{"compound": "ScCo6Si6", "space_group": "P6/mmm", "method": "DFT (r2SCAN)", "volume [Å³/atom]": 11.7}
{"compound": "Sc₃Zn₂Al₃", "space_group": "Cmcm", "method": "DFT (r2SCAN)", "volume [Å³/atom]": 18.6}
{"compound": "Mn₂Pd₈Sn", "space_group": "C2/m", "method": "DFT (r2SCAN)", "volume [Å³/atom]": 15.3}
{"compound": "La₂GeBr₂", "space_group": "R3̄m", "method": "r2SCAN+rVV10", "volume [Å³/atom]": 33.4}
{"compound": "TaFe4Pt", "space_group": "F-43m", "method": "DFT (r2SCAN)", "volume [Å³/atom]": 13.0}
{"compound": "Heusler Co₂TiSn", "space_group": "Fm3̄m", "expt.": "volume 14.02 Å³/atom (diffraction)", "method": "DFT (r2SCAN)", "volume [Å³/atom]": 13.9}
{"compound": "BaPd₁₂Si₆", "space_group": "R3̄m", "method": "DFT (r2SCAN)", "volume [Å³/atom]": 16.4}
{"compound": "Ge2PoO6", "space_group": "P-31m", "method": "DFT (r2SCAN)", "volume [Å³/atom]": 11.3}
{"compound": "Pd₃Au", "space_group": "Imm2", "method": "DFT (r2SCAN)", "volume [Å³/atom]": 15.6}
{"compound": "C₆H₈CdN₁₀S₂", "space_group": "P2₁/c", "expt.": "volume 12.19 Å³/atom (293 K, diffraction)", "method": "r2SCAN+rVV10", "volume [Å³/atom]": 11.4}
{"compound": "Sc₈CoGa₃", "space_group": "P6₃mc", "method": "DFT (r2SCAN)", "volume [Å³/atom]": 20.0}
{"compound": "Ba₂InRhO₆", "space_group": "Fm3̄m", "method": "DFT (r2SCAN)", "volume [Å³/atom]": 13.8}
{"compound": "Ti₃NbN₄", "space_group": "Pm3̄m", "method": "DFT (r2SCAN)", "volume [Å³/atom]": 9.8}
{"compound": "PtAg₂Zn₅", "space_group": "I4/mmm", "method": "DFT (r2SCAN)", "volume [Å³/atom]": 14.8}
{"compound": "Mg₃NiCu₂", "space_group": "Cmmm", "method": "DFT (r2SCAN)", "volume [Å³/atom]": 14.7}
{"compound": "Cs3SrNi2F9", "space_group": "P-3m1", "method": "r2SCAN+U", "volume [Å³/atom]": 16.5}